According to GFN1-xTB (tight binding), Si (Ia-3) (at 2 GPa) has a calculated bandgap of 0.00 eV. Experimentally, Si (Ia-3) at ambient pressure has a band gap of 0.03 eV (far-infrared transmission).

At the HSE level, SnSb4Te7 (P-3m1) shows a calculated bandgap of 0.40 eV.

At the sX-LDA level, Cd2In2O5 (R3m) (on the lattice of Zn2In2O5) shows a calculated bandgap of 1.87 eV.

At the DD-RSH-CAM level, ordered Sn0.25Ge0.75O2 (Immm, no. 71) shows a calculated bandgap of 4.85 eV.

At the evGW0@PBEsol level, Cs5AuO2S (P4/mmm) shows a calculated bandgap of 2.51 eV.

At the optB88-vdW level, stannite Cu2CdSiTe4 (+1.5% biaxial strain parallel to (001)) shows a calculated bandgap of 0.25 eV.

According to GGA-PBEsol, SrSnSb2O8 (C2/m, no. 12) has a calculated bandgap of 1.57 eV.

At the HISS level, Cu2HgSiSTe2Se (Cm, no. 8) shows a calculated bandgap of 1.34 eV.